C8H22N2O20 (space group No. 2) by CHGNet 0.3.0+D3(BJ) (machine-learned potential) => volume 8 Å³/atom; vs measured: volume = 9.01 Å³/atom (298 K, diffraction)
Ta4AlW5 (space group No. 123), (100) biaxial strain, ε = +2.4% by HSE06 hybrid DFT => volume 17 Å³/atom
TaSe2 (space group Fmm2) by rVV10 => volume 23 Å³/atom; vs measured: TaSe2 (P63/mmc): volume = 21.75 Å³/atom (diffraction)
MnZn2Al6 (space group P-62c) by GGA-PBEsol => volume 14 Å³/atom
Ti4Ru5Al (space group P4/mmm) by r2SCAN meta-GGA => volume 14 Å³/atom
MgBi2N (space group No. 194) by SevenNet-0 (machine-learned potential) => volume 21 Å³/atom
BeZnSiGeAs4 (space group No. 5), chemically ordered, C2 by HSE06 hybrid DFT => volume 21 Å³/atom
C18H12Br4 (space group No. 2), (001) biaxial strain, ε = +1.2% by HSE06+D3 => volume 13 Å³/atom
Sc4In3Te (space group No. 65) by r2SCAN meta-GGA => volume 25 Å³/atom
MnIr3Al2 (space group P-3m1) by mBEEF => volume 13 Å³/atom
NaInSe2 (space group No. 122) by PET-OMat-S (machine-learned potential) => volume 32 Å³/atom; vs measured: NaInSe2 (R-3m): volume = 23.79 Å³/atom (diffraction)
La3Rh4Ga4 (space group Immm) by GGA-PBEsol => volume 20 Å³/atom
C8H8N2O2 (space group C2/c) by r2SCAN+D3(BJ) => volume 9 Å³/atom; vs measured: volume = 9.64 Å³/atom (173 K, diffraction)
MgHf2C (space group R3m) by GGA-PBEsol => volume 18 Å³/atom
Nb6NiPt (space group No. 200) by r2SCAN meta-GGA => volume 17 Å³/atom
Ta3Mo5 (space group R32) by r2SCAN meta-GGA => volume 17 Å³/atom
In4GaP4Bi (space group R3m), -3% biaxial strain in the (0001) plane by PET-MAD-S 1.6 (machine-learned potential) => volume 26 Å³/atom
Ba3MoO6 (space group C2/m) by PET-MAD-S 1.6 (machine-learned potential) => volume 17 Å³/atom
Mo2C (space group I4/mcm) by GGA-PBEsol => volume 11 Å³/atom
Al2TaC2 (space group No. 71), 4.5 GPa by r2SCAN meta-GGA => volume 12 Å³/atom
ScAg5As (space group P4/mmm), +2% biaxial strain in the (001) plane by DFT-LDA => volume 18 Å³/atom
Fe2Pd3Ni3 (space group Pmmm) by DFT-LDA => volume 12 Å³/atom
Fe7Co2Al3 (space group No. 71), Immm ordering, 67% unlike pairs by EAM (force field) => volume 12 Å³/atom
Ni5In2Sn (space group No. 139) by PET-OMat-S (machine-learned potential) => volume 14 Å³/atom